Computed values

Ca2MgAuN (space group P4/mmm) by r2SCAN+SOC -> average volume per atom 19.7 Å3/atom
trigonal silicon diselenide (space group P-3m1, No. 164), +2.25% biaxial strain parallel to (0001) by MACE-MPA-0+D3(BJ) (machine-learned potential) -> average volume per atom 21.3 Å3/atom [measured: unstrained SiSe2 (Ibam): volume 28.28 Å³/atom (diffraction)]
cubic W₃Sn (space group Pm-3n, No. 223) by GGA-PBEsol -> average volume per atom 16.5 Å3/atom
orthorhombic TlAlO₂ (space group Ima2, No. 46) by MACE-MPA-0 (machine-learned potential) -> average volume per atom 15.7 Å3/atom [measured: TlAlO2 (R-3m): volume 14.90 Å³/atom (diffraction)]
orthorhombic FePd₂ (space group Pnma, No. 62) by PET-OMat-S (machine-learned potential) -> average volume per atom 14.5 Å3/atom
hexagonal HfMnC (space group P-62m, No. 189), -2.4% biaxial strain parallel to (0001) by GGA-PBEsol -> average volume per atom 10.5 Å3/atom
tetragonal ordered Sn₀.₃Ge₀.₇ (space group I-4m2, No. 119) by PET-OMat-S (machine-learned potential) -> average volume per atom 27.6 Å3/atom
orthorhombic mercury tetraborate (space group Cmcm, No. 63) by MS1 -> average volume per atom 8.4 Å3/atom
orthorhombic tantalum dioxide (space group Fmm2, No. 42) by rVV10 -> average volume per atom 12.8 Å3/atom [measured: TaO2 (I41/a): volume 11.31 Å³/atom (diffraction)]
tetragonal Sc₄RuCo (space group P4/mmm, No. 123), +1% biaxial strain parallel to (001) by SevenNet-0 (machine-learned potential) -> average volume per atom 19.7 Å3/atom
tetragonal Nb₄FeIr₃ (space group I4/mmm, No. 139) by SevenNet-0 (machine-learned potential) -> average volume per atom 16.0 Å3/atom
SiO2 (space group Pnma) by GGA-PBEsol -> average volume per atom 8.5 Å3/atom [measured: SiO2 (P3221): volume 12.56 Å³/atom (298 K, diffraction)]
stannite Cu2ZnSiTe4 (space group I-42m), +2.4% biaxial strain in the (001) plane by r²SCAN -> average volume per atom 27.1 Å3/atom
orthorhombic Sc₅Sb (space group Cmmm, No. 65), under 1 GPa by GGA-PBEsol -> average volume per atom 22.1 Å3/atom
tetragonal ordered Hf₀.₅Ti₀.₅Ag₅ (space group I4/mmm, No. 139), ε_[001] = -0.5%, uniaxial by MACE-MPA-0 (machine-learned potential) -> average volume per atom 18.2 Å3/atom
orthorhombic thiophosphoryl fluoride (space group Pmn2₁, No. 31), under 6 GPa by SevenNet-0+D3(BJ) (machine-learned potential) -> average volume per atom 13.2 Å3/atom